Simulation summary

Crystal & Space group & Case & Theory & Remark & Result & measured \\
\hline
ZrBrCl & P4/nmm, No. 129 & (1 0 0) face, 11.6 Å film & PBE & - & density of states within about 0.2 eV of the Fermi level 0.892 states/eV per atom & - \\
AlGa3O6 & Cm & - & PBEsol & - & energy of mixing from Al2O3 and Ga2O3 in the C2/m structure -3.953 meV/atom & - \\
Zr$_{3}$Hf$_{2}$S$_{10}$ & - & two-dimensional crystal & PBE0 & - & electron affinity 4.69 eV & - \\
Ag2LiZn & P4/mmm & - & PET-OMat-S (machine-learned potential) & - & energy of mixing from AgZn and AgLi in the Pm-3m structure -49.01 meV/atom & - \\
SiSn & R$\bar{3}$m, No. 166 & Co replacing Si, 1 in 14 & PET-OMat-S (machine-learned potential) & - & substitution energy 1.46 eV & - \\
Al2AsSb & P1 & neutral Al vacancy (site 1 of 6), 24-atom cell, from the pure elements & RPBE & doubtful: it includes the strain energy of another functional's geometry & formation energy 2.57 eV & - \\
TiZr$_{3}$O$_{8}$ & I$\bar{4}$2m, No. 121 & neutral O vacancy (4-fold site), 24-atom cell & PBEsol & - & computed widest gap near the Fermi level 2.526 eV; computed gap between filled and empty levels 0.579 eV & - \\
FeNi$_{3}$ & Pmmn, No. 59 & (1 0 0) face, 4.1 Å film & PBE & - & density of states within about 0.2 eV of the Fermi level 1.286 states/eV per atom; spin polarisation near the Fermi level -70.34 %; largest spin moment on one atom 2.929 μB & - \\
Al$_{4}$PAs$_{2}$Sb & R3m, No. 160 & (11$\bar{2}$0) face, 4.1 Å film & PBE & - & mean distance to the nearest neighbour 2.406 Å; distance between the film's outermost nuclei 3.070 Å; shortest distance between two atoms 2.305 Å & - \\
LiScTaS4 & P2/m & Cl substituting for S (5-fold site), 6.25% Cl & PBE & - & density of states within about 0.4 eV of the Fermi level 0.233 states/eV per atom & - \\
SnPb$_{3}$O$_{4}$ & Pm, No. 6 & - & HSE06@PBE & - & computed smallest direct gap 2.384 eV & - \\
Al$_{3}$Ga$_{2}$P$_{3}$As$_{2}$ & Cm, No. 8 & - & PBEsol & without LO-TO splitting & highest zone-center phonon frequency 432 cm⁻¹ & - \\
Cd$_{3}$Sc & P6$_{3}$/mmc, No. 194 & - & PBEsol & - & density of states within about 0.4 eV of the Fermi level 0.567 states/eV per atom & - \\
Ni$_{2}$PtCoFe$_{4}$ & P4/mmm, No. 123 & - & PBE & - & density of states within about 0.4 eV of the Fermi level 0.853 states/eV per atom; spin polarisation near the Fermi level -38.72 %; largest spin moment on one atom 2.642 μB & - \\
CsCl-type SiRu & - & (1 1 0) face, 4.1 Å film & revPBE & - & computed band gap 0.00 eV & bulk SiRu (P213): band gap = 0.26 eV (electrical transport) \\
orthorhombic platinum silicide & - & - & PBEsol & - & density of states within about 0.2 eV of the Fermi level 0.225 states/eV per atom & - \\